Calculated properties

Formula & Space group & expt. & Method & Volume per atom [A^3/atom] \\
\hline
monoclinic AlInV$_{2}$O$_{8}$ & C2/m & - & DFT-PBEsol & 12.1 \\
tetragonal Hf$_{2}$WSi$_{2}$ & P4/mbm & - & PET-OMat-S (machine-learned potential) & 16.7 \\
FeRh3Al2 & P4/mmm & - & MACE-MPA-0 (machine-learned potential) & 13.6 \\
orthorhombic TaMoNb$_{4}$W$_{10}$ & Amm2 & - & DFT-PBEsol & 16.1 \\
rhombohedral BaSr$_{2}$Cu & R$\bar{3}$m & - & DFT-r2SCAN & 47.0 \\
hexagonal niobium(IV) carbide & P$\bar{6}$m2 & NbC (Fm-3m): volume 11.16 Å³/atom (diffraction) & OFR2 & 11.5 \\
MgHgPbSiP4 & I-4 & - & DFT (LDA) & 22.9 \\
hexagonal AuIn & P6$_{3}$/mmc & - & r2SCAN+SOC & 22.1 \\
Mg3SnSe4 & I-42m & - & DFT-HSE06 & 29.0 \\
monoclinic Ca$_{2}$AlGaAs$_{2}$O$_{2}$ & Cm & - & DFT-PBEsol & 18.4 \\
AuSnSb2 & I-42d & - & PET-MAD-S 1.6 (machine-learned potential) & 32.4 \\
monoclinic Y$_{4}$Sn$_{3}$Si$_{5}$ & C2 & - & DFT-HSE06 & 22.9 \\
Li2Nb2Se3S & P3m1 & - & DFT-PBEsol & 17.1 \\
monoclinic Hf$_{4}$Ti$_{2}$Si$_{3}$Ge & Cm & - & DFT-r2SCAN & 17.6 \\
Hf2TaTe6 & C2/m & - & rev-vdW-DF2 & 29.4 \\
CdHg2Zn3Se6 & Pmm2 & - & Stillinger-Weber (force field) & 25.3 \\